Calculated properties

We ran LDA on SnSi4C5 in Cm, #8 and found that its computed bandgap energy is 0.4 eV.

When the (100) surface of RbAuO2 in Cmcm (4.7 Å film) is calculated with HSE06@PBE, the computed bandgap energy is 3.4 eV.

In experiments on bulk Cu (Fm-3m), the band gap is 0 eV (a metal, no gap). We ran PBEsol on fcc copper(311) (9.7 Å film) and found that its computed bandgap energy is 0.0 eV.

Measurements on bulk InS (β, orthorhombic, Pnnm) find a band gap of 2.07 eV (indirect). We ran PBE+D3(BJ) on a sheet of InS in P63/mmc (4 layers) and found that its computed bandgap energy is 1.1 eV.

When a thin (110)-oriented layer of ScAlN2 (about 8 Å thick ({100} on the underlying cubic axes), with Y for the outermost Sc) is calculated with HSEsol, the computed bandgap energy is 0.9 eV.

Experiment gives MoSSe (P3m1) an optical gap of 1.68 eV (film, 1 layer, photoluminescence). We ran HSE06@PBE on a nanosheet of MoSSe in Cm, #8 (2 layers) and found that its computed bandgap energy is 1.7 eV.

We ran optB88-vdW on a sheet of ZrTe2 in P-3m1 (4 layers) and found that its computed bandgap energy is 0.0 eV.

When RhCo(11-20) in R-3m, #166 (7.8 Å film) is calculated with PBEsol, the computed bandgap energy is 0.0 eV.

Measurements on bulk GeO2 (hexagonal, quartz type, P3121) find a band gap of 6.6 eV. When hexagonal germanium dioxide(0001) (7.7 Å film) is calculated with PW91, the computed bandgap energy is 2.4 eV.

When NbWMo(010) in Fmm2, #42 (11.2 Å film) is calculated with PBE, the computed bandgap energy is 0.0 eV.

When the (010) surface of mohite (dicopper tin trisulfide) (5.8 Å film) is calculated with PW91 (remark: doubtful: the gap is so narrow that the bands may be crossed or inverted), the computed bandgap energy is 0.1 eV.

We ran PBEsol on SnSi2Ge3(11-20) in P3m1, #156 (4.1 Å film, hydrogen-capped) and found that its computed bandgap energy is 2.0 eV.

When GaTe (C2/m) is measured, the band gap is 1.67 eV (nanostructure, 4 layers, room-temperature photoluminescence peak). When a nanosheet of alpha-gallium telluride (1 layer) is calculated with PBE+rVV10L, the computed bandgap energy is 1.4 eV.

When Al3As2Sb in Imm2 is calculated with HSE06, the computed bandgap energy is 1.8 eV.

We ran PBEsol on Au2Ni3Sn2 in C2/m, #12 and found that its computed bandgap energy is 0.0 eV.

We ran AM05 on TlAsCl4 in Cmmm and found that its computed bandgap energy is 1.0 eV.

When a sheet of PbSnO2 in P4mm (3 layers) is calculated with rev-vdW-DF2 (remark: doubtful: the gap is so narrow that the bands may be crossed or inverted), the computed bandgap energy is 0.0 eV.

We ran PBE on TiCuAl4(100) in P4/nmm, #129 (6.0 Å film) and found that its computed bandgap energy is 0.0 eV.

Experiment gives Si (Fd-3m) a band gap of 1.12 eV (adamantine, 300 K). We ran AM05 on diamond cubic silicon and found that its computed bandgap energy is 0.5 eV.

We ran HSE06 on MgCd5O6 in Cm, #8 and found that its computed bandgap energy is 1.5 eV.

We ran PBE on Mg2CdZnO4 in P3m1, #156 and found that its computed bandgap energy is 1.0 eV.

We ran PBE+U on LiAl5O8 in Pmna, #53 and found that its computed bandgap energy is 5.0 eV.

We ran PBEsol on Be6ZnCdO8 in Imm2, #44 and found that its computed bandgap energy is 2.8 eV.

When bulk CdZnSe2 (alloy, F-43m) is measured, the band gap is 2.1 eV (experimental value quoted from Adachi's 2009 compilation). When CdZnSe2(11-20) in R3m, #160 (8.4 Å film) is calculated with r2SCAN, the computed bandgap energy is 2.0 eV.